Calculations on triclinic Fe8Co2Ge (P-1) with r2SCAN yield a largest local moment of 2.83 μ_B, a magnetization of 2.23 T, a Fermi-level spin polarization magnitude of 35 % and an energy of the lowest non-ferromagnetic order relative to the ferromagnetic state of 103 meV per magnetic atom.

With r2SCAN, we obtain for monoclinic Mg18Hg17BeS36 (C2) a ΔH_f of -0.94 eV/atom.

With r2SCANh, we obtain for monoclinic MgSn7Nb8O28 (C2) a theoretical E_gap with SO coupling of 2.95 eV, a mass density of 5.42 g/cm^3 and an energy above the lowest-energy combination of other phases of 127 meV/atom.

With QSGW with the vertex, we obtain for orthorhombic Zn2PN3 (Cmc2_1) an E_g (QSGW with vertex corrections) of 4.88 eV and a minimum direct band gap from QSGW with vertex corrections of 5.71 eV. In the lab, it shows an optical gap of 3.7 eV (at an unstated temperature, by diffuse reflectance spectroscopy, on a powder).

With r2SCAN+rVV10, we obtain for orthorhombic CaPtSb (Pnma) a ΔH_f of -1.08 eV/atom.

Calculations on orthorhombic Mg2InPN4 (Pmn2_1) with a calculation of effective masses (r2SCAN on HSE06's structure, without spin-orbit coupling) yield a conduction-band density of states effective mass of 0.31 mₑ, a m*_DOS,h of 4.07 mₑ, a mean hole effective mass m_h* of 2.00 mₑ, a minimum CB to CB+1 separation ΔE_min around the CBM of 1.41 eV, an electron effective mass in the lightest direction of 0.23 mₑ and a largest principal value of the conduction-band effective mass tensor of 0.37 mₑ.

With r2SCAN, we obtain for anatase-type ZrO2 (I4_1/amd) a ΔH_f of -3.69 eV/atom. Measurements on ZrO2 (baddeleyite, P21/c) find a formation enthalpy of -1100.6 kJ/mol, or -3.8022 eV/atom (298 K).

With r2SCAN, we obtain for the (101) surface of Li3Cu2O4 (C2/m) a WF of 3.82 eV.

With r2SCAN, we obtain for cubic TiNb31N32 (Pm-3m) a theoretical VBM–CBM gap of 0.00 eV.

Calculations on Sr16FeSc7W8O48 (P-1) with r2SCAN+U (remark: the magnetic order is undecided) yield a magnetization M of 0.01 Bohr magnetons per atom.

Calculations on orthorhombic Y2Ir2Ge (Immm) with r2SCAN yield a mass density of 10.53 g/cm^3, an energy above the lowest-energy combination of other phases of 38 meV/atom, a cohesive energy E_c of 6.19 eV/atom and a total density of states (TDOS) at E_F of 0.60 per eV per atom.

Calculations on the (021) surface plane of orthorhombic Zr2Cu2Si3 (Cmcm) with r2SCAN yield a surface energy σ of 1.55 J/m^2.

With r2SCAN, we obtain for the (101) surface plane of tetragonal ThCoSi3 (I4mm) (spin-unpolarized) a surface energy σ of 1.67 J/m^2.

Calculations on the (011) surface plane of orthorhombic Lu3TaO7 (C222_1) with r2SCAN yield a surface energy σ of 1.01 J/m^2.

With DD-RSH-CAM with spin-orbit coupling, we obtain for LuAP (LuAlO3) a theoretical VBM–CBM gap of 9.10 eV.

With r2SCAN+U+rVV10, without spin-orbit coupling, averaged at 300 K, over all directions, we obtain for orthorhombic ErCrO3 (Pnma) a mean hole effective mass m_h* of 3.75 mₑ.

With r2SCAN+U, we obtain for monoclinic MnAl7W8O32 (Cm) a bulk modulus of 212 GPa.

Calculations on the (111) surface of In (Fm-3m) with r2SCAN yield a surface energy σ of 0.34 J/m^2. Experiment gives In (I4/mmm) a mean surface energy of 0.6 J/m².

Calculations on tetragonal In2MoO6 (P4_2/mnm) with HSE06 yield an average volume per atom of 12.2 Å³ per atom.

With r2SCAN+U, we obtain for W18O49 (P2/m) a ΔH_f of -2.17 eV/atom. In the lab, it shows a formation enthalpy of -13800 kJ/mol, or -2.13 eV/atom (monoclinic).

Calculations on CaPdF6 (R-3) with r2SCAN yield a ΔH_f of -2.54 eV/atom.

Calculations on trigonal Mg4Mo2O9 (P-3c1) with r2SCAN yield an ion-clamped dielectric constant of 5.12, a frequency of the lowest-lying optic mode at the zone centre of 85 1/cm, a highest Γ-point phonon frequency including LO–TO splitting of 778 1/cm and a mean polar phonon frequency of 243 1/cm.

Calculations on the (100) surface plane of monoclinic Hf5N2 (C2/c) with LDA yield a surface energy σ of 2.51 J/m^2.

With r2SCAN, we obtain for orthorhombic Dy3HfN4 (Cmmm) a bulk modulus of 203 GPa.

Calculations on an interstitial He atom (He_i) in monoclinic Zr4N3 (C2/m) with r2SCAN yield a binding energy (BE) of one additional He atom of -2.76 eV, a V(host + one He atom) − V(host) of 4.9 Å3 and a M_tot(host cell + one He atom) − M_tot(host cell) of 0.00 μ_B.

Calculations on a neutral Sc vacancy defect (Vac_Sc) in rhombohedral Sc2Zr5O13 (R3) (Sc-rich conditions) with r2SCAN yield a defect formation enthalpy ΔH_f of 12.61 eV.

Calculations on the (001) surface plane of tetragonal Ni3Pt4Ga (I4/mmm) with LDA yield a WF of 4.83 eV.

With HSE06, we obtain for cubic LiPa3O8 (Pm-3m) a theoretical VBM–CBM gap of 4.13 eV.

Calculations on the (331) surface plane of Heusler Ni2NbSn (spin-unpolarized) with r2SCAN yield a surface energy σ of 1.51 J/m^2.

Calculations on orthorhombic Sc2SbS (Pnma) with r2SCAN+rVV10 yield an average volume per atom of 21.9 Å³ per atom.

With r2SCAN, we obtain for TiNb4Mo3 (Pmmm) a mass density of 8.72 g/cm^3, an energy above the lowest-energy combination of other phases of 22 meV/atom, a cohesive energy E_c of 6.00 eV/atom and a total density of states (TDOS) at E_F of 0.94 per eV per atom.

Calculations on RbUO3 (Pm-3m) with r2SCAN yield a bulk modulus of 145 GPa.